With r2SCAN+rVV10, we obtain for RuC4O4 (Ibam, No. 72) a heat of formation of -0.7 eV/atom. Measurements on Ru3(CO)12 (P21/c) find a formation enthalpy of -1920 kJ/mol (298 K, high-temperature microcalorimetry).

Calculations on La4Rh3Au (Pmm2) with r2SCAN, with independent particles yield a thin-film extinction coefficient (k) at λ = 248 nm of 2.36 and a 248 nm refractive index (RI) of the film of 1.59.

With Boltzmann equation in the hybrid HSE06, we obtain for Ba2GeP2 (P21/c, No. 14) an off-diagonal fraction κ_OD/κ_L at 300 K from phonon Boltzmann transport at the HSE06 level of 6.96 %, a lattice thermal conductivity anisotropy κ_max/κ_min at 300 K (HSE06) of 1.13, a κ_L along the lowest-κ_L direction (HSE06, 300 K) of 1.71 W/mK, a mean relative phonon linewidth at 300 K (HSE06) of 1.8 % and a direction-averaged lattice thermal conductivity κ_lat at 300 K from the HSE06 phonon BTE of 1.80 W/mK.

Calculations on AgHg2GaSe4 (silver mercury gallium selenide) (Cm, No. 8) with r2SCAN+rVV10 yield a magnetic moment per atom of 0.0 μ_B/atom.

With BSE on r2SCAN, we obtain for SmIO5 (C2/c, No. 15) a X-ray linear dichroism (XLD) at the oxygen K edge of 5.68 Mb and an E_CBM − E_peak for the first O K-edge XANES peak (BSE) of 1.6 eV.

With r2SCAN+rVV10, we obtain for Ho2FeAl3 (R-3m) a width of the photon-energy range with indefinite permittivity of 0.00 eV, a chroma √(a*² + b*²) of 1, a lightness index L* of 78, an a* of 1, a colour coordinate b* of 1 and a minimum principal-axis plasma energy ħω_p,min of 3.86 eV.

With r2SCAN+rVV10, we obtain for Sn2SeS (Pmc21, No. 26) a heat of formation of -0.5 eV/atom.

Calculations on ScHf2N3 (scandium hafnium nitride) (Immm, No. 71) (spin-orbit: if heavy) with Ziman's formula (on r2SCAN's electron-phonon coupling, with PBEsol's spin-orbit correction) yield a phonon-limited TCR at 300 K of 0.450 % per K.